BaV₂O₅(SeO₃) in Pnma, no. 62 / BEEF-vdW / unit cell dimension a 14.251 Å / unit cell dimension b 5.453 Å / cell parameter along the c axis 9.411 Å [experimental value: a = 13.929, b = 5.379, c = 8.985 Å (296 K, diffraction, on the paper's own axes)]
Rh2O3 in R-3c / optB86b-vdW / unit cell dimension a 5.155 Å / cell parameter along the c axis 13.872 Å [experimental value: a = 5.11, c = 13.83 Å (D5_1 type (corundum))]